1. hexagonal GaRbO₂ (P6̄2c): DFT (r2SCAN) ΔH_f -1.99 eV/atom
2. SnCl3 (C2): r2SCAN+rVV10 ΔH_f -1.18 eV/atom
3. trigonal Nb₂PI₂ (P3̄m1): r2SCAN+rVV10 ΔH_f -0.68 eV/atom
4. monoclinic AuTlCl₄ (C2/c): optB86b-vdW ΔH_f -0.75 eV/atom
5. triclinic Cd₂B₅O₉At·H₂O (P1): DFT (r2SCAN) ΔH_f -2.00 eV/atom
6. tetragonal WSm₂SiO₈ (I4̄): DFT (r2SCAN) ΔH_f -3.22 eV/atom
7. monoclinic Cd₄Li₁₄O₉ (C2/m): hybrid DFT (HSE06) ΔH_f -1.58 eV/atom
8. orthorhombic NaIO₂F₂ (Cmcm): r2SCAN+rVV10 ΔH_f -1.55 eV/atom; vs observed: formation enthalpy -848.7 kJ/mol, or -1.466 eV/atom (298 K, solution calorimetry)
9. RbScCl4 (Cmcm): r2SCAN+rVV10 ΔH_f -2.44 eV/atom
10. orthorhombic GaPO₄ (Imma): DFT (r2SCAN) ΔH_f -2.27 eV/atom; vs observed: GaPO4 (trigonal, P3121): formation enthalpy -1413 kJ/mol, or -2.441 eV/atom
11. orthorhombic TaO₂Cl (Cmcm): DFT (r2SCAN) ΔH_f -2.64 eV/atom
12. CaAuAl (Pnma): r2SCAN+rVV10 ΔH_f -0.73 eV/atom